First-principles data

KMgCuSe2 [P2/c], at 4 GPa by HLE16 => ε∞ (isotropic average) 4.063, mean long-wavelength refractive index 2.016
orthorhombic Rb3KCu4O4 [Imm2, orthorhombic] by GGA-PBEsol (remark: doubtful) => ε∞ (isotropic average) 3.904, mean long-wavelength refractive index 1.976
tetragonal Mg2CuGaSe4 [I-42m, tetragonal], +2.4% uniaxial strain along [110] by GGA-PBEsol (remark: doubtful) => ε∞ (isotropic average) 7.387, mean long-wavelength refractive index 2.718
rhombohedral ScSb2InO6 [R3, rhombohedral] by r²SCAN (remark: doubtful) => ε∞ (isotropic average) 4.209, mean long-wavelength refractive index 2.052, optical anisotropy Δn (ne − no) -0.089
trigonal AgRhS2 [P-3m1, trigonal] by r2SCAN+D3(BJ)-ATM (remark: doubtful) => ε∞ (isotropic average) 20.15, mean long-wavelength refractive index 4.489
KBaBi [F-43m] by GGA-PBEsol (remark: doubtful) => ε∞ (isotropic average) 6.872, isotropic average of the lattice thermal conductivity tensor at 300 K 2.499 W/(m·K), mean phonon thermal conductivity κph at 300 K, excluding phonon-isotope scattering 2.503 W/(m·K), mean long-wavelength refractive index 2.621
orthorhombic Sr2Mg3O5 [Immm, orthorhombic], +1.6% uniaxial strain along [001] by AK13 => ε∞ (isotropic average) 3.200, mean long-wavelength refractive index 1.789
rutile TiO2 [P42/mnm, tetragonal], +1.8% shear strain between [110] and [001] by LDA => ε∞ (isotropic average) 8.101, mean long-wavelength refractive index 2.846; vs experiment: unstrained TiO2 (P42/mnm): electronic permittivity 6.34 (average over crystal directions); unstrained TiO2 (rutile, P42/mnm): refractive index 2.62 (smaller of the two principal indices)
Na3Li2InO4 [C2] by GAM => ε∞ (isotropic average) 3.337, mean long-wavelength refractive index 1.827
monoclinic AsSAt [P21/m, monoclinic] by HLE16 => ε∞ (isotropic average) 8.847, mean long-wavelength refractive index 2.974
rhombohedral RbIBrCl [R3m, rhombohedral] by LDA => ε∞ (isotropic average) 3.625, mean long-wavelength refractive index 1.904, optical anisotropy Δn (ne − no) 0.560
lithium niobate-type ZnGeO3, +2% uniaxial strain along [11-20] by r2SCAN+D3(BJ) => ε∞ (isotropic average) 4.340, mean long-wavelength refractive index 2.083